Calculated properties

CsCuBr4 (cesium copper bromide) [P21/c, no. 14]
functional: r2SCAN+rVV10
formation energy: -0.88 eV/atom

HfMoAl [Cmcm]
functional: r2SCAN meta-GGA
formation energy: -0.36 eV/atom

Sc3Sb (scandium antimonide) [Pm-3m, no. 221]
functional: r2SCAN meta-GGA
formation energy: -0.57 eV/atom

LuOCl [R-3m, no. 166]
functional: r2SCAN+rVV10
formation energy: -3.46 eV/atom
measured: formation enthalpy -976.9 kJ/mol, or -3.375 eV/atom (powder, average of published experimental values)

TiPd3Cd2H (titanium palladium cadmium hydride) [P4/mmm, no. 123]
functional: r2SCAN meta-GGA
formation energy: -0.46 eV/atom

RbTlTe3 [C2/c]
functional: r2SCAN+rVV10
formation energy: -0.54 eV/atom

Tl2Ge2Te3 [C2, no. 5]
functional: r2SCAN+rVV10
formation energy: -0.10 eV/atom

SrCaInN [P4/nmm]
functional: r2SCAN+rVV10
formation energy: -0.60 eV/atom

NiZrSe2 (nickel zirconium selenide) [P3m1, no. 156]
functional: r2SCAN meta-GGA
formation energy: -1.09 eV/atom

intermetallic Th2Tc3Al [Cmcm, no. 63]
functional: r2SCAN meta-GGA
formation energy: -0.27 eV/atom

Na2PdH2 (sodium palladium hydride) [I4/mmm, no. 139]
functional: r2SCAN meta-GGA
formation energy: -0.33 eV/atom

Zr5Ti3Ge4O24 [C2, no. 5]
functional: r2SCAN meta-GGA
formation energy: -2.95 eV/atom

CuZnSn3P5 (copper zinc tin phosphide) [C2, no. 5]
functional: r2SCAN+rVV10
formation energy: -0.17 eV/atom

intermetallic Pt3Tl2Pb [P6/mmm, no. 191]
functional: GGA-PBE
formation energy: -0.05 eV/atom

Pd3ZnIn2 [P-3m1]
functional: GGA-PBEsol
formation energy: -0.53 eV/atom

Pd3Sb (palladium antimonide) [I4/mmm, no. 139]
functional: r2SCAN meta-GGA
formation energy: -0.37 eV/atom

intermetallic Mg5Sn3 [P4/nmm, no. 129]
functional: r2SCAN meta-GGA
formation energy: -0.19 eV/atom

Bi2SnSe4 (bismuth tin selenide) [R3m, no. 160]
functional: r2SCAN+rVV10
formation energy: -0.41 eV/atom

RbBeP (rubidium beryllium phosphide) [P63/mmc, no. 194]
functional: r2SCAN+rVV10
formation energy: -0.51 eV/atom

PrRuC2 (praseodymium ruthenium carbide) [Amm2, no. 38]
functional: r2SCAN meta-GGA
formation energy: -0.21 eV/atom

intermetallic LaMgAg [P-62m, no. 189]
functional: r2SCAN meta-GGA
formation energy: -0.27 eV/atom

Mg2Ti3CN4 [R-3m, no. 166]
functional: r2SCAN meta-GGA
formation energy: -1.43 eV/atom

LiSrAuBiAs [P4/nmm, no. 129]
functional: GGA-PBE
formation energy: -0.68 eV/atom

intermetallic BaAu3 [P6/mmm, no. 191]
functional: r2SCAN meta-GGA
formation energy: -0.61 eV/atom

Li3Ba2F7 [P-421m]
functional: r2SCAN meta-GGA
formation energy: -3.62 eV/atom

KAl(CN2)2 [I4/mcm, no. 140]
functional: r2SCAN meta-GGA
formation energy: -0.53 eV/atom

CuAuSe4 (copper gold selenide) [P21/m, no. 11]
functional: r2SCAN meta-GGA
formation energy: -0.12 eV/atom

intermetallic Li2PtSn [F-43m, no. 216]
functional: GGA-PBE
formation energy: -0.65 eV/atom

Na3Sm2(BO3)3 [Amm2]
functional: r2SCAN meta-GGA
formation energy: -2.88 eV/atom

Zr5Te2 (zirconium telluride) [I4/mmm, no. 139]
functional: rev-vdW-DF2
formation energy: -0.50 eV/atom

YSi (yttrium silicide) [Pnma, no. 62]
functional: r2SCAN meta-GGA
formation energy: -0.64 eV/atom
measured: YSi (Cmcm): formation enthalpy -135 kJ/mol (298 K)

intermetallic WPt [P4/mmm, no. 123]
functional: r2SCAN meta-GGA
formation energy: -0.16 eV/atom